Crystal	Symmetry	Case	observed	Method	Remark	Maximum zone-center phonon frequency (no LO-TO splitting) [cm-1]
Ga2PN	P-4m2	at 4 GPa	-	PBEsol	without LO-TO splitting	511
TaW2	Fmmm, No. 69	+1.5% biaxial strain in the (001) plane	-	EAM (force field)	without LO-TO splitting	200
LuF3	P-3m1, No. 164	-1.2% uniaxial strain along [0001]	unstrained LuF3 (Pnma): highest zone-centre phonon = 528 cm⁻¹ (295 K, polarized Raman)	PBE	doubtful; without LO-TO splitting	448
InGa3Te4	P3m1	-	-	PET-OMat-S+D3(BJ) (machine-learned potential)	without LO-TO splitting	273
Fe7Pt	Cmmm, No. 65	-	-	MACE-MPA-0 (machine-learned potential)	without LO-TO splitting	269
rock-salt HfN	-	-2.4% biaxial strain in the (001) plane	-	optB88-vdW	without LO-TO splitting	566
InTe	-	two-dimensional crystal, -1% biaxial strain in its plane	-	PET-OMat-S (machine-learned potential)	without LO-TO splitting	196
RhIrO4	Cmmm, No. 65	at 16 GPa	-	PET-OMAD-S (machine-learned potential)	without LO-TO splitting	824